{"compound": "BeAl2Sb2Te", "space_group": "Imm2", "method": "HSEsol", "volume [Å³/atom]": 26}
{"compound": "CsTlPdF6", "space_group": "F-43m", "method": "r²SCAN", "volume [Å³/atom]": 18}
{"compound": "KAg2BaTe4", "space_group": "I4mm", "method": "r²SCAN", "volume [Å³/atom]": 32}
{"compound": "Ba9In4", "space_group": "I4/m", "method": "r²SCAN", "volume [Å³/atom]": 46}
{"compound": "Ti2Al5Si", "space_group": "I-4m2", "method": "r²SCAN", "volume [Å³/atom]": 15}
{"compound": "KCo2(PO4)2", "space_group": "R-3", "method": "r²SCAN", "volume [Å³/atom]": 13}
{"compound": "Tl2PbTe2", "space_group": "P-3m1", "method": "r2SCAN+rVV10", "volume [Å³/atom]": 36}
{"compound": "Cs2NaMnF6", "space_group": "I4/mmm", "method": "r2SCAN+U", "volume [Å³/atom]": 17}
{"compound": "Li2MnS3", "space_group": "C2/m", "method": "r2SCAN+rVV10", "volume [Å³/atom]": 16}
{"compound": "MgZr2In7", "space_group": "P4/m", "method": "r²SCAN", "volume [Å³/atom]": 22}
{"compound": "RbNiFeF6", "space_group": "F-43m", "method": "r²SCAN", "volume [Å³/atom]": 14}
{"compound": "antimony sesquioxide", "space_group": "Pmn21", "method": "GGA-PBE", "volume [Å³/atom]": 21, "experiment": "Sb2O3 (Fd-3m): volume = 17.10 Å³/atom (diffraction)"}
{"compound": "Ti6Bi2N", "space_group": "P-3m1", "method": "r²SCAN", "volume [Å³/atom]": 17}
{"compound": "K5Co2Fe3O10", "space_group": "I-4", "method": "r2SCAN+U", "volume [Å³/atom]": 15}
{"compound": "Ni2Pd2Be", "space_group": "I4/mmm", "method": "r²SCAN", "volume [Å³/atom]": 12}
{"compound": "RhPt7B", "space_group": "I4mm", "method": "r²SCAN", "volume [Å³/atom]": 14}